We ran MACE-MPA-0 (machine-learned potential) on WTiN<sub>2</sub> (P-6m2) (at 7.5 GPa) and found that its average volume per atom is 9.4 A^3/atom. When Bi<sub>2</sub>O<sub>5</sub> (Cmmm) is calculated with MACE-MPA-0 (machine-learned potential), the average volume per atom is 17.9 A^3/atom. When In<sub>4</sub>P<sub>2</sub>AsSb (P-42m) is calculated with PBE+D3(BJ), the average volume per atom is 29.1 A^3/atom. When PbCaHf2O6 (P4/mmm) (at 3 GPa) is calculated with PBE, the average volume per atom is 13.6 A^3/atom. When Bi<sub>3</sub>Sr<sub>2</sub>Ba<sub>3</sub> (P-4m2) is calculated with PBE, the average volume per atom is 43.7 A^3/atom. We ran LDA on LiInO (P4/mmm) (+0.5% biaxial strain in the (001) plane) and found that its average volume per atom is 12.9 A^3/atom. When MgBe2As2 (P-3m1) is calculated with LDA, the average volume per atom is 15.2 A^3/atom. When Ni<sub>4</sub>GeSi<sub>3</sub> (P2<sub>1</sub>/m) is calculated with SevenNet-0 (machine-learned potential), the average volume per atom is 12.5 A^3/atom. When Mo<sub>5</sub>ZrN<sub>6</sub> (C2/m) (+1.6% biaxial strain in the (001) plane) is calculated with PBEsol, the average volume per atom is 10.4 A^3/atom. We ran r²SCAN+rVV10 on TiSi (Cmmm) (-3% uniaxial strain along [001]) and found that its average volume per atom is 14.2 A^3/atom. When CuAu-I ordered GaInAs<sub>2</sub> (P-4m2) is calculated with RPBE, the average volume per atom is 27.5 A^3/atom. When In<sub>2</sub>O (Pn-3m) is calculated with SevenNet-l3i5 (machine-learned potential), the average volume per atom is 24.0 A^3/atom. Experimentally, ZrSiO4 (I41/amd) at ambient pressure has a volume of 10.94 Å³/atom (diffraction). We ran RPBE on ZrSiO<sub>4</sub> (P-4m2) (at 5 GPa) and found that its average volume per atom is 10.3 A^3/atom. We ran r²SCAN+rVV10 on Ge<sub>2</sub>Sb<sub>4</sub>SeTe<sub>7</sub> (Cm) (-2.4% uniaxial strain along [010]) and found that its average volume per atom is 30.3 A^3/atom. When BaCd2CSe (P3m1) (+1% biaxial strain in the (0001) plane) is calculated with LDA, the average volume per atom is 22.6 A^3/atom. Experimentally, GaRu (Pm-3m) has a volume of 13.64 Å³/atom (diffraction). We ran PBE on B2 GaRu (Pm-3m) and found that its average volume per atom is 13.9 A^3/atom.